Calculated properties

Compound	Symmetry	System	Method	Remark	Result	expt.
As2Se3	C2/m	Ti substituting for As (6-fold site), 12.5% Ti	PBEsol+SOC	doubtful: the moment doesn't fit the electron count, so bands are partly filled on this k-mesh	net spin magnetization integrated over the cell 0.507 μB; maximum site-projected spin moment 0.427 μB; maximum magnitude of the site-projected orbital moment 0.020 μB	-
YScCu	-	(110) film, about 12 Å thick (on the ordered crystal's own axes), with Pd for the outermost Cu	PBEsol	-	mean nearest-neighbor separation 2.732 angstrom; out-of-plane distance between the outermost atoms 9.564 angstrom; nearest-neighbor distance between a substituted site and the rest of the film 2.628 angstrom	-
Mg2VI6	P-1, No. 2	-	HSE06+D3(BJ)	-	calculated maximum bandgap in the neighbourhood of the Fermi energy 3.660 eV; calculated energy gap between occupied and unoccupied states 3.660 eV; maximum site-projected spin moment 2.797 μB	-
MgCdSSe	P4/mmm, No. 123	-	r2SCAN	-	mean atomic volume 20.6 Å³ per atom	-
Mg2Cd3Te5 (100) surface	C2, No. 5	20.4 Å thick layer	HSE03	-	calculated E_gap 1.52 eV	Cd0.6Mg0.4Te (alloy, F-43m): band gap 2.35 eV (film, 5 K)
HfAuN (010) surface	Pmmn, No. 59	10.1 Å thick layer	PBEsol	-	γ_surf 1.64 J m-2	-
SnO2	Pnma	(001) surface, 16.9 Å film	HISS	-	calculated E_gap 4.00 eV	SnO2 (P42/mnm): band gap 3.5 eV (n-type electrode)
CsMg2Zn2As3	P-4m2, No. 115	-	PBEsol	-	calculated maximum bandgap in the neighbourhood of the Fermi energy 0.893 eV; calculated energy gap between occupied and unoccupied states 0.893 eV	-
Ti3Nb3Ge4	C2, No. 5	Si incorporated on the Ge sublattice (site 1 of 3), 1-in-12 replacement	r2SCAN	-	length of lattice vector a 9.590 angstrom; length of lattice vector b 9.654 angstrom; unit-cell edge length c 3.507 angstrom; average of the 9 shortest interatomic distances from the doping site 2.624 angstrom; per-atom volume change ΔV/V0 -0.412 %	-
Pt3B	P2221, No. 17	Al incorporated on the B sublattice, 1-in-8 replacement	HISS	-	N(E) within ~0.4 eV of EF 0.340 states/eV per atom	-
Cs2AuMnBr6 (100) surface	I4/mmm, No. 139	7.7 Å thick layer	r²SCAN+SOC	-	net spin moment 0.40 μB/atom	-
Mg2NiCu	Fm-3m, No. 225	Ir incorporated on the Cu sublattice, 1-in-8 replacement	optB88-vdW	-	N(E) within ~0.4 eV of EF 0.450 states/eV per atom	-
Sc4AsTe3 (100) surface	I4/mmm, No. 139	14.2 Å thick layer	PBEsol	-	work function Φ 3.40 eV	-
LaH2I	R-3m	-	HSE06+D3	-	electron band mass 1.46 m_e	-
La3NOS2 (110) surface	C2/m, No. 12	7.8 Å thick layer	PBEsol	-	ionization potential (IP) 3.80 eV	-
C14 Be2Re (10-10) surface	-	3.8 Å thick layer	HISS	-	N(E) within ~0.2 eV of EF 0.259 states/eV per atom	-